Computed values

Mn2N8Zr5 (space group I4/mmm) | r²SCAN | maximum local magnetic moment: 3.74 Bohr magnetons | magnetic polarization J: 0.52 T | absolute value of the spin polarization at E_F: 21 % | energy advantage of parallel spin alignment over the best alternative arrangement: 103.9 meV per magnetic atom
As2Co2La (space group I4/mmm) | GGA-PBE | maximum local magnetic moment: 0.79 Bohr magnetons | magnetic polarization J: 0.22 T | absolute value of the spin polarization at E_F: 3 % [expt.: net moment 0.176 μB/atom (with 1.98 Co atoms per formula unit, at 10 K, from the magnetisation in a field, on a polycrystal)]
VOBr (space group R-3m) | r2SCAN+rVV10 (remark: the magnetic order is undecided) | maximum local magnetic moment: 1.58 Bohr magnetons | magnetic polarization J: 0.49 T | energy advantage of parallel spin alignment over the best alternative arrangement: 0.3 meV per magnetic atom
BrTeTi (space group Pm) | r²SCAN | maximum local magnetic moment: 0.94 Bohr magnetons | magnetic polarization J: 0.14 T
CoLa2O6Sn (space group P21/c) | r2SCAN+U | maximum local magnetic moment: 2.62 Bohr magnetons | magnetic polarization J: 0.00 T | energy advantage of parallel spin alignment over the best alternative arrangement: -5 meV per magnetic atom
FeBr3 (space group R-3c) | r2SCAN+rVV10 | maximum local magnetic moment: 3.81 Bohr magnetons | magnetic polarization J: 0.00 T | energy advantage of parallel spin alignment over the best alternative arrangement: -173 meV per magnetic atom [expt.: FeBr3 (R-3): ordered moment 4.9 μB (single crystal, for Fe, 4.8 K, single-crystal neutron diffraction)]
CrCl3 (space group R-3c) | GGA-PBE | maximum local magnetic moment: 2.68 Bohr magnetons | magnetic polarization J: 0.41 T | energy advantage of parallel spin alignment over the best alternative arrangement: 6.6 meV per magnetic atom [expt.: CrCl3 (BiI3 type, R-3): saturation magnetisation 0.39 T; CrCl3 (vacancy-ordered CdCl2 type): ordered moment 3 μB (for Cr)]
Br6Cs2Mn (space group Fm-3m) | r2SCAN+U | maximum local magnetic moment: 3.58 Bohr magnetons | magnetic polarization J: 0.00 T | energy advantage of parallel spin alignment over the best alternative arrangement: -3 meV per magnetic atom
SrPu2O6 (space group P3112) | r²SCAN | maximum local magnetic moment: 2.93 Bohr magnetons | magnetic polarization J: 0.59 T | energy advantage of parallel spin alignment over the best alternative arrangement: 20 meV per magnetic atom
KLa2S5V (space group I4/mcm) | GGA-PBE | maximum local magnetic moment: 1.37 Bohr magnetons | magnetic polarization J: 0.00 T | absolute value of the spin polarization at E_F: 0.0 % | energy advantage of parallel spin alignment over the best alternative arrangement: -1.4 meV per magnetic atom
MnFeCoSi (space group P42/mmc) | r²SCAN | maximum local magnetic moment: 2.85 Bohr magnetons | magnetic polarization J: 1.08 T | absolute value of the spin polarization at E_F: 99 % | energy advantage of parallel spin alignment over the best alternative arrangement: 65 meV per magnetic atom [expt.: MnFeCoSi (F-43m): ordered moment 2.22 μB (polycrystal, for Mn, 295 K, XMCD sum rules), saturation moment per atom 1.025 μB (5 K, SQUID magnetometry)]
Ag7MnO2 (space group C2/m) | r²SCAN | maximum local magnetic moment: 3.08 Bohr magnetons | magnetic polarization J: 0.00 T | absolute value of the spin polarization at E_F: 0.0 % | energy advantage of parallel spin alignment over the best alternative arrangement: -38 meV per magnetic atom
Cl6MnTi2 (space group P-31m) | r2SCANh | maximum local magnetic moment: 4.47 Bohr magnetons | magnetic polarization J: 0.05 T | energy advantage of parallel spin alignment over the best alternative arrangement: -25 meV per magnetic atom
H7Mn2Nb (space group Cc) | r²SCAN | maximum local magnetic moment: 3.18 Bohr magnetons | magnetic polarization J: 0.00 T | absolute value of the spin polarization at E_F: 0.0 % | energy advantage of parallel spin alignment over the best alternative arrangement: -76 meV per magnetic atom
CeCo2Ge2 (space group I4/mmm) | r²SCAN | maximum local magnetic moment: 1.05 Bohr magnetons | magnetic polarization J: 0.14 T | absolute value of the spin polarization at E_F: 17 %
orthorhombic cobalt ditelluride | r2SCAN+rVV10 | maximum local magnetic moment: 1.15 Bohr magnetons | magnetic polarization J: 0.18 T | absolute value of the spin polarization at E_F: 100 % | energy advantage of parallel spin alignment over the best alternative arrangement: 87 meV per magnetic atom